With r2SCAN, we obtain for AlTiSc2 (I4/mmm) a maximum on-site magnetic moment of 1.22 μB, a saturation magnetization of 0.00 T, a spin polarization ratio at the Fermi energy (absolute value) of 0.00 % and an energy change from FM to the most stable non-FM ordering of -83 meV per magnetic atom.
Calculations on Ir3Co8MnB4 (Pm) with r2SCAN yield a maximum on-site magnetic moment of 3.28 μB, a saturation magnetization of 1.16 T, a spin polarization ratio at the Fermi energy (absolute value) of 49 % and an energy change from FM to the most stable non-FM ordering of 26 meV per magnetic atom.
Calculations on TiAgF6 (C2) with r2SCAN+U yield a maximum on-site magnetic moment of 0.45 μB, a saturation magnetization of 0.00 T and an energy change from FM to the most stable non-FM ordering of -78 meV per magnetic atom.
With r2SCAN+U+rVV10, we obtain for NiSb2O4 (P21/c) a maximum on-site magnetic moment of 1.70 μB, a saturation magnetization of 0.00 T and an energy change from FM to the most stable non-FM ordering of -13.7 meV per magnetic atom.
Calculations on PdAs2O6 (P-31m) with HSE06 yield a maximum on-site magnetic moment of 1.44 μB, a saturation magnetization of 0.00 T and an energy change from FM to the most stable non-FM ordering of -29 meV per magnetic atom. When it is measured, the ordered moment is 1.92 μB (for Pd, 5 K, neutron powder diffraction).
With r2SCAN+rVV10, we obtain for GeV2Se5 (Pm) a maximum on-site magnetic moment of 2.04 μB and a spin polarization ratio at the Fermi energy (absolute value) of 87 %.
Calculations on Be3Mn (Pm-3m) with r2SCAN yield a maximum on-site magnetic moment of 1.70 μB, a saturation magnetization of 0.00 T, a spin polarization ratio at the Fermi energy (absolute value) of 0.00 % and an energy change from FM to the most stable non-FM ordering of -15 meV per magnetic atom.
Calculations on VSn2O5 (C2/m) with r2SCAN+U+rVV10 (remark: the magnetic order is undecided) yield a maximum on-site magnetic moment of 1.68 μB, a saturation magnetization of 0.29 T and a spin polarization ratio at the Fermi energy (absolute value) of 38 %.